First-principles data

Compound	Space group	Case	Functional	Remark	Computed bandgap [eV]	measured
PtCu	Pmmn	-	vdW-DF-cx	-	0.00	-
PbGe2Si2	Imm2	-	HISS	doubtful	0.46	-
NaRa2O6I	Fm-3m	-	DFT-HSE06	-	4.32	-
ScB3N4	P-4m2	-	mBEEF	-	0.34	-
KTlS2	I4/mcm	-	DFT-r2SCAN	-	1.78	-
MoRu4Co	R3	+1.6% biaxial strain parallel to (0001)	DFT-HSE06	-	0.00	-
BaRh2GeAs	Fmm2	-	DFT-HSE06	-	0.00	-
KCuF2	R-3m	-	DD-r²SCANH	-	6.37	-
TiHfCN	Pmm2	-	DFT-HSE06	-	0.00	-
SrCaO2	I41/amd	+1.5% uniaxial strain along [110]	HSEsol	-	4.88	-
tungstenite (WS2)	P6_3/mmc	-	MN12-SX	-	1.61	band gap 1.4 eV (layered van der Waals crystal, 300 K, ionic liquid-gated ambipolar transistor transfer curves)
Li2HgSiS3Se	Cm	-	RS-DDH	-	2.86	-
inverse Heusler Mn2RuSn	F-43m	-1.5% biaxial strain in the (111) plane, other dimensions held	DFT-PBEsol	doubtful	0.00	-
Cd2Pb2STe3	P3m1	at the lattice parameters of Cd2Hg2STe3	revM11	-	4.87	-
InAl3As3P	Pm	-	DFT-r2SCAN	-	1.46	-
Cs2K2Mg4SbAs3	I4mm	+1.5% biaxial (001) strain at constant perpendicular cell length	DFT-r2SCAN	-	1.40	-